Task: estimate the DFT-PBEsol result for alpha-cobalt [P63/mmc].
Answer: isotropic shear modulus 122 GPa, isotropic Young's modulus 314 GPa, isotropic Poisson's ratio 0.288, elastic constant C11 418 GPa, elastic constant C12 194 GPa and elastic constant C13 132 GPa
Measurements on it find a shear modulus of 77.3 GPa (ε, hcp), a Young's modulus of 203 GPa (α, hcp), a Poisson's ratio of 0.31 (hexagonal), a C11 of 307.1 GPa (hcp, single crystal, 298 K, adiabatic), a C12 of 165 GPa (hcp, single crystal, 298 K, adiabatic) and a C13 of 103 GPa (hexagonal, single crystal, 298 K, adiabatic).

Q: What does DFT-r2SCAN give for FeGe(OH)6 [P1]?
A: The isotropic shear modulus is 51.5 GPa, the isotropic Young's modulus is 129 GPa and the isotropic Poisson's ratio is 0.254.

Q: What does DFT-PBEsol give for titanite-type CaSi2O5 [C2/c]?
A: The isotropic shear modulus is 71.7 GPa, the isotropic Young's modulus is 189 GPa, the isotropic Poisson's ratio is 0.315, the elastic constant C11 is 257 GPa, the elastic constant C12 is 88.2 GPa and the elastic constant C13 is 90.6 GPa.

Q: What does revPBE give for CeCoIn5 [P4/mmm]?
A: The isotropic shear modulus is 36.9 GPa, the isotropic Young's modulus is 91.8 GPa, the isotropic Poisson's ratio is 0.245, the elastic constant C11 is 111 GPa, the elastic constant C12 is 32.2 GPa and the elastic constant C13 is 36.0 GPa.

Task: estimate the rVV10 result for AlB2-type zirconium diboride.
Answer: isotropic shear modulus 225 GPa, isotropic Young's modulus 511 GPa, isotropic Poisson's ratio 0.137, elastic constant C11 551 GPa, elastic constant C12 58.4 GPa and elastic constant C13 122 GPa
As measured, ZrB2 (P6/mmm) has a shear modulus of 225 GPa (298 K, common value for TiB2, ZrB2 and HfB2), a Young's modulus of 490 GPa (ceramic, >95% dense), a Poisson's ratio of 0.144 (AlB2 type), a C11 of 567.8 GPa (single crystal, 300 K), a C12 of 56.9 GPa (single crystal, 300 K) and a C13 of 120.5 GPa (single crystal, 300 K).

Task: estimate the LAK result for gray arsenic (remark: it relaxed far from the starting structure).
Answer: isotropic shear modulus 12.1 GPa, isotropic Young's modulus 30.8 GPa, isotropic Poisson's ratio 0.270, elastic constant C11 104 GPa, elastic constant C12 19.9 GPa and elastic constant C13 9.8 GPa
When As (R-3m) is measured, the Young's modulus is 39.8 GPa, the C11 is 130.2 GPa (single crystal, ultrasonic pulse echo), the C12 is 30.3 GPa (trigonal, single crystal, 298 K) and the C13 is 62.3 GPa (α-As).

Q: What does revPBE+D3 give for cubic yttrium oxide [Ia-3]?
A: The isotropic shear modulus is 61.3 GPa, the isotropic Young's modulus is 161 GPa, the isotropic Poisson's ratio is 0.310, the elastic constant C11 is 209 GPa, the elastic constant C12 is 107 GPa and the elastic constant C13 is 107 GPa.
Measurements on Y2O3 (Ia-3) find a shear modulus of 66.3 GPa (cubic), a Young's modulus of 180 GPa (ceramic, 298 K), a Poisson's ratio of 0.31 (ceramic), a C11 of 223.6 GPa (single crystal, 295 K, Brillouin spectroscopy) and a C12 of 101 GPa (cubic, single crystal, 298 K).

Q: What does r2SCAN+D4 give for Ca2CuO3 [Immm]?
A: The isotropic shear modulus is 72.6 GPa, the isotropic Young's modulus is 183 GPa, the isotropic Poisson's ratio is 0.260, the elastic constant C11 is 195 GPa, the elastic constant C12 is 39.8 GPa and the elastic constant C13 is 49.9 GPa.